First-principles data

crystal & symmetry & case & observed & theory & remark & result \\
\hline
indium bismuthide & P4/nmm & - & - & r²SCAN+D4 & doubtful: it relaxed to a cell whose proportions differ from the given one's by over 8% & density of electronic states g(E) within roughly 0.2 eV on either side of the Fermi level 0.246 states/eV per atom; mean carrier speed at the Fermi energy 7.021 10⁵ m/s \\
CrW$_{3}$C$_{2}$N$_{2}$ & Fmm2 & (001)-plane biaxial strain: +2.4% & - & LDA & - & density of electronic states g(E) within roughly 0.2 eV on either side of the Fermi level 0.407 states/eV per atom \\
DyY & P$\bar{6}$m2 & - & - & LDA & - & density of electronic states g(E) within roughly 0.2 eV on either side of the Fermi level 5.873 states/eV per atom; mean carrier speed at the Fermi energy 0.775 10⁵ m/s; spin polarisation in the vicinity of the Fermi level -73.38 %; highest spin moment of any atom 4.603 Bohr magnetons \\
Sr$_{2}$RuNbO$_{6}$ & C2/m & (001)-plane biaxial strain: -0.8% & - & RPBE & - & density of electronic states g(E) within roughly 0.2 eV on either side of the Fermi level 0.327 states/eV per atom; spin polarisation in the vicinity of the Fermi level -82.01 %; highest spin moment of any atom 0.719 Bohr magnetons \\
PtCu5 & C2/m & - & - & r²SCAN & - & density of electronic states g(E) within roughly 0.2 eV on either side of the Fermi level 0.302 states/eV per atom \\
TiMoCN & P3m1 & +0.5% uniaxial deformation along [1$\bar{1}$00] & - & LDA & - & density of electronic states g(E) within roughly 0.2 eV on either side of the Fermi level 0.373 states/eV per atom \\
VNbN$_{2}$ & P6$_{3}$/mmc & cell parameters taken from VMoN$_{2}$ & - & PBE & - & density of electronic states g(E) within roughly 0.2 eV on either side of the Fermi level 0.285 states/eV per atom \\
ThCo2Ge2 & P4/nmm & spins ferromagnetic & - & LDA & - & density of electronic states g(E) within roughly 0.2 eV on either side of the Fermi level 0.915 states/eV per atom \\
Nd2CuO4 & I4/mmm & - & ordered moment 1.3 μB (for Nd, 0.4 K, neutron diffraction) & PBEsol & - & density of electronic states g(E) within roughly 0.2 eV on either side of the Fermi level 1.633 states/eV per atom; spin polarisation in the vicinity of the Fermi level 95.44 %; highest spin moment of any atom 2.721 Bohr magnetons \\
BAlAsSb & Pmm2 & - & - & LDA & - & density of electronic states g(E) within roughly 0.2 eV on either side of the Fermi level 0.043 states/eV per atom \\
HfZrW$_{4}$ & F$\bar{4}$3m & - & - & PBEsol & - & density of electronic states g(E) within roughly 0.2 eV on either side of the Fermi level 0.433 states/eV per atom \\
PdNiGe$_{2}$ & P2$_{1}$/m & (010)-plane biaxial strain: +4.5%, cell clamped out of plane & - & PBE & - & density of electronic states g(E) within roughly 0.2 eV on either side of the Fermi level 0.394 states/eV per atom; E(ε) − E(0) 44.60 meV per atom; average in-plane normal stress (+ tensile, − compressive) 9.493 GPa \\
HfZr$_{2}$Cr & Pmmm & (010)-plane biaxial strain: -2% & - & PBEsol & - & density of electronic states g(E) within roughly 0.2 eV on either side of the Fermi level 1.443 states/eV per atom; mean carrier speed at the Fermi energy 3.321 10⁵ m/s; spin polarisation in the vicinity of the Fermi level -18.15 %; highest spin moment of any atom 2.173 Bohr magnetons; E(ε) − E(0) 7.299 meV per atom; average in-plane normal stress (+ tensile, − compressive) -3.048 GPa \\
YTiFe$_{2}$Co$_{2}$ & Imm2 & - & - & PBE & doubtful & density of electronic states g(E) within roughly 0.2 eV on either side of the Fermi level 1.005 states/eV per atom; spin polarisation in the vicinity of the Fermi level -45.20 %; highest spin moment of any atom 2.096 Bohr magnetons \\
Ba3N & P63/mcm & -0.5% uniaxial strain along [0001] & - & PBE+D3 & - & density of electronic states g(E) within roughly 0.2 eV on either side of the Fermi level 0.709 states/eV per atom; E(ε) − E(0) 0.144 meV per atom; σ$_{uniaxial}$ (tensile > 0) -0.257 GPa \\
AgIn & P$\bar{6}$m2 & (0001)-plane biaxial strain: +3% & - & WC+SOC & - & density of electronic states g(E) within roughly 0.2 eV on either side of the Fermi level 0.307 states/eV per atom; mean carrier speed at the Fermi energy 11.24 10⁵ m/s \\
Mg$_{2}$Al$_{5}$ & I4/mmm & +2.4% uniaxial deformation along [110] & - & PBEsol & - & density of electronic states g(E) within roughly 0.2 eV on either side of the Fermi level 0.390 states/eV per atom; E(ε) − E(0) 2.497 meV per atom; σ$_{uniaxial}$ (tensile > 0) 2.262 GPa \\
MnAu & Pm$\bar{3}$m & - & MnAu (CsCl type, tetragonally distorted at room temperature, P4/mmm): ordered moment 4.6 μB (for Mn, extrapolated to 0 K) & LDA & not the ground state & density of electronic states g(E) within roughly 0.2 eV on either side of the Fermi level 0.745 states/eV per atom; mean carrier speed at the Fermi energy 5.294 10⁵ m/s; spin polarisation in the vicinity of the Fermi level -54.51 %; highest spin moment of any atom 3.733 Bohr magnetons \\
Heusler MnFe$_{2}$Si & - & - & - & r²SCAN & - & density of electronic states g(E) within roughly 0.2 eV on either side of the Fermi level 0.907 states/eV per atom; mean carrier speed at the Fermi energy 1.544 10⁵ m/s; spin polarisation in the vicinity of the Fermi level 99.44 %; highest spin moment of any atom 2.838 Bohr magnetons \\
ZrTaN$_{2}$ & R$\bar{3}$m & at a pressure of 6 GPa & - & r²SCAN & - & density of electronic states g(E) within roughly 0.2 eV on either side of the Fermi level 0.330 states/eV per atom; mean carrier speed at the Fermi energy 9.914 10⁵ m/s \\
Lu2RhCoC2 & Pmmm & +1.5% biaxial strain in the (100) plane & - & PBEsol & - & density of electronic states g(E) within roughly 0.2 eV on either side of the Fermi level 0.563 states/eV per atom; E(ε) − E(0) 7.887 meV per atom; average in-plane normal stress (+ tensile, − compressive) 5.632 GPa \\
InSn & P6$_{3}$/mmc & - & - & PBEsol & doubtful & density of electronic states g(E) within roughly 0.2 eV on either side of the Fermi level 0.548 states/eV per atom; mean carrier speed at the Fermi energy 10.85 10⁵ m/s \\
WNbS2Te2 & - & sheet & - & PBEsol & - & density of electronic states g(E) within roughly 0.2 eV on either side of the Fermi level 0.641 states/eV per atom \\
MoReTe$_{4}$ & P$\bar{6}$m2 & - & - & r²SCAN & - & density of electronic states g(E) within roughly 0.2 eV on either side of the Fermi level 0.316 states/eV per atom; spin polarisation in the vicinity of the Fermi level 78.34 %; highest spin moment of any atom 0.901 Bohr magnetons \\
Ti$_{3}$GaN$_{4}$ & Pm$\bar{3}$m & - & - & PBEsol & - & density of electronic states g(E) within roughly 0.2 eV on either side of the Fermi level 0.434 states/eV per atom \\
Mg$_{6}$Zn$_{2}$CN & P4/mmm & (100)-plane biaxial strain: -0.8% & - & PBE & - & density of electronic states g(E) within roughly 0.2 eV on either side of the Fermi level 0.330 states/eV per atom; E(ε) − E(0) 0.845 meV per atom; average in-plane normal stress (+ tensile, − compressive) -1.030 GPa \\
barium monogermanide & Cmcm & -1% uniaxial deformation along [100] & - & PBE+D3(BJ) & - & density of electronic states g(E) within roughly 0.2 eV on either side of the Fermi level 0.332 states/eV per atom; mean carrier speed at the Fermi energy 3.976 10⁵ m/s \\
CeZn$_{5}$ & P6/mmm & (11$\bar{2}$0)-plane biaxial strain: -1.2% & - & RPBE+D3 & doubtful & density of electronic states g(E) within roughly 0.2 eV on either side of the Fermi level 1.137 states/eV per atom; spin polarisation in the vicinity of the Fermi level 58.78 % \\
TaAsCl & R3m & - & - & LDA & - & density of electronic states g(E) within roughly 0.2 eV on either side of the Fermi level 0.547 states/eV per atom; mean carrier speed at the Fermi energy 3.592 10⁵ m/s \\
PbZnTe$_{2}$ & R$\bar{3}$m & - & - & PBEsol & - & density of electronic states g(E) within roughly 0.2 eV on either side of the Fermi level 0.207 states/eV per atom; mean carrier speed at the Fermi energy 6.128 10⁵ m/s \\
SnSi$_{2}$Ge$_{3}$ & P3m1 & +2% uniaxial deformation along [0001] & - & optB88-vdW & - & density of electronic states g(E) within roughly 0.2 eV on either side of the Fermi level 0.049 states/eV per atom \\
NbAg$_{2}$ & I4/mmm & at a pressure of 9 GPa & - & r²SCAN+SOC & - & density of electronic states g(E) within roughly 0.2 eV on either side of the Fermi level 0.607 states/eV per atom; mean carrier speed at the Fermi energy 6.051 10⁵ m/s \\